DFT results

PBEsol run on trigonal CoPdNi in P3m1, trigonal, substitutional Ag on the Ni site, dopant: Ag, 11.1% finished: cell parameter a = 2.605 Å, c-axis lattice parameter = 6.243 Å, average distance from the dopant site to its 12 nearest neighbors = 2.635 Å, change in cell volume per atom = 1.972 %
PBEsol run on Fe2AlO4 spinel, substitutional Sn on the Al site, 1 in every 4 substituted finished: cell parameter a = 8.348 Å, average distance from the dopant site to its 4 nearest neighbors = 1.976 Å, change in cell volume per atom = 3.251 %
r²SCAN run on tetragonal SnGeO4 in I-4m2, tetragonal, substitutional In on the Sn site, 1 in every 5 substituted finished: cell parameter a = 3.863 Å, c-axis lattice parameter = 9.777 Å, average distance from the dopant site to its 6 nearest neighbors = 2.125 Å, change in cell volume per atom = 0.892 %
r²SCAN run on tetragonal TaWCo6 in P4/mmm, tetragonal finished: cell parameter a = 3.580 Å, c-axis lattice parameter = 7.166 Å
r²SCAN run on tetragonal BaCdAsF in P4/nmm, tetragonal finished: cell parameter a = 4.427 Å, volumetric mass density = 6.083 g/cm^3, average nearest-neighbour interatomic distance = 2.721 Å, closest atom–atom distance = 2.655 Å [experiment: a = 4.401 Å (powder)]
r²SCAN run on rhombohedral Ge3SiO8 in R-3, rhombohedral, substitutional Al on the Ge site, 1 in every 6 substituted finished: cell parameter a = 6.495 Å, c-axis lattice parameter = 8.179 Å, average distance from the dopant site to its 6 nearest neighbors = 1.940 Å, change in cell volume per atom = -0.248 %
PBE+D3(BJ) run on Nb2SSe3 in P3m1, As substituting for S, 1 in 4 finished: cell parameter a = 3.421 Å, c-axis lattice parameter = 12.31 Å, average distance from the dopant site to its 3 nearest neighbors = 2.562 Å, change in cell volume per atom = 0.727 %
r²SCAN run on dhcp Al finished: cell parameter a = 2.818 Å, c-axis lattice parameter = 9.261 Å